DFT results

Calculations on ordered InSe₀.₅S₀.₅ (R3m) with PBE+D3(BJ) yield a hole effective mass (harmonic mean over directions) of 0.162 mₑ. Calculations on Ga₂AlP₃ (P3m1) with DFT (PBEsol) yield a hole effective mass (harmonic mean over directions) of 0.242 mₑ. Calculations on CsSrBr₃ (cesium strontium bromide) (P1) (external pressure of 4 GPa) with DFT (PBE) (remark: doubtful) yield a hole effective mass (harmonic mean over directions) of 1.405 mₑ. Calculations on YIn₂AlN₄ (I4/mmm) with DFT (PBEsol) (remark: doubtful: the gap is so narrow that the bands may be inverted) yield a hole effective mass (harmonic mean over directions) of 0.524 mₑ. Calculations on MgCdW₂O₈ (P2) with DFT (PBEsol) (remark: doubtful) yield a hole effective mass (harmonic mean over directions) of 2.335 mₑ. With DFT (PBE), we obtain for Mg2GeSiN4 (Pc) (+0.75% uniaxial strain along [010]) a hole effective mass (harmonic mean over directions) of 1.681 mₑ, an energy relative to the unstrained structure of 0.436 meV/atom and a uniaxial stress (tension positive) of 1.700 GPa. With LAK, we obtain for Ga₃Al₃P₅As (Pmm2) (uniaxial strain ∥ [100]: +1%) a hole effective mass (harmonic mean over directions) of 0.314 mₑ. Calculations on ordered AlAs₀.₅Sb₀.₅ (R3m) with DFT (PBE) yield a hole effective mass (harmonic mean over directions) of 0.178 mₑ. With GFN1-xTB (tight binding), we obtain for α-silicon nitride (-1% isotropic strain within the (112̄0) plane) (remark: doubtful) a hole effective mass (harmonic mean over directions) of 2.400 mₑ. As measured, CdGa2S4 (I-4) has a hole mass of 0.59 m_e (single crystal, 10 K, analysis of measured exciton spectra). With r2SCAN meta-GGA, we obtain for CdGa₂S₄ (cadmium thiogallate) (Fd3̄m) a hole effective mass (harmonic mean over directions) of 0.697 mₑ. With AM05, we obtain for CsCu₂Br₃ (Cmcm) a hole effective mass (harmonic mean over directions) of 1.850 mₑ. Calculations on NaLiNb₂O₆ (R3) (external pressure of 2 GPa) with GLLB-SC yield a hole effective mass (harmonic mean over directions) of 2.950 mₑ.